{"compound": "hexagonal FeIn₂AlO₆", "space_group": "P6̄m2", "method": "r²SCAN+U", "spin-spiral stabilization energy relative to the most stable collinear configuration [meV per magnetic atom]": 14.0, "turn angle per unit length of the magnetic spiral [° per nm]": 742, "real-space periodicity of the spiral magnetic order [Å]": 5, "deviation from collinearity of the nearest mutually rotated spins in the spin spiral [deg]": 60}
{"compound": "monoclinic Ru₃Ge₂", "space_group": "P2₁", "method": "r2SCAN", "magnetic moment [μ_B/atom]": 0.00}
{"compound": "monoclinic trivanadium pentoxide", "space_group": "Cc", "method": "r²SCAN+U", "bulk modulus B [GPa]": 207, "experiment": "V3O5 (P2/c): bulk modulus 269 GPa (single crystal, isothermal, linear PV fit, diamond anvil cell XRD)"}
{"compound": "orthorhombic NbW₃O₈", "space_group": "Fmmm", "method": "r²SCAN+U", "calculated direct band gap [eV]": 0.89}
{"compound": "orthorhombic bismuth antimonide", "space_group": "Pnma", "method": "r2SCAN", "formation energy [eV per atom]": 0.03}
{"compound": "Bi3InTe6", "space_group": "P21/m", "method": "r²SCAN+rVV10", "volume [Å³/atom]": 35.5}
{"compound": "hexagonal ScBeCCl", "space_group": "P6₃mc", "method": "r2SCAN", "formation energy [eV per atom]": -1.02}
{"compound": "trigonal ZrTaV₂Se₆", "space_group": "P3", "method": "r²SCAN+rVV10", "remark": "the magnetic order is undecided", "maximum atomic magnetic moment μ_max [Bohr magnetons]": 2.13, "saturation magnetization [T]": 0.12, "magnitude of the spin polarization at the Fermi level [%]": 19, "energy advantage of parallel spin alignment over the best alternative arrangement [meV per magnetic atom]": -47}
{"compound": "hexagonal ScAlCO", "space_group": "P6₃mc", "method": "r2SCAN", "magnetic moment [μ_B/atom]": 0.00}
{"compound": "monoclinic Ga₂B", "space_group": "P2", "method": "r2SCAN", "calculated bandgap [eV]": 0.00}
{"compound": "orthorhombic sodium nickel oxide", "space_group": "Pna2₁", "method": "r²SCAN+U", "volume [Å³/atom]": 13.0, "experiment": "NaNiO2 (C2/m): volume 9.98 Å³/atom (diffraction)"}
{"compound": "orthorhombic YAgIn", "space_group": "Pnma", "system": "no spin", "method": "r2SCAN", "volume [Å³/atom]": 23.6}
{"compound": "CoSc2ZrO6", "space_group": "R3", "method": "r²SCAN+U", "magnetic moment [μ_B/atom]": 0.00}
{"compound": "Heusler Cu₂CoSn", "method": "r2SCAN", "bulk modulus B [GPa]": 128}
{"compound": "tetragonal Sr₄Ca₄Ti₃Ge₅O₂₄", "space_group": "I4₁/a", "method": "r2SCAN", "crystal density [g/cc]": 4.45, "E_hull (compound itself excluded from the hull) [meV per atom]": 26, "atomisation energy per atom [eV per atom]": 5.76}
{"compound": "BiMnSiO5", "space_group": "C2/c", "method": "HSE06", "average altermagnetic splitting ⟨ΔE⟩ from HSE06 [eV]": 0.060}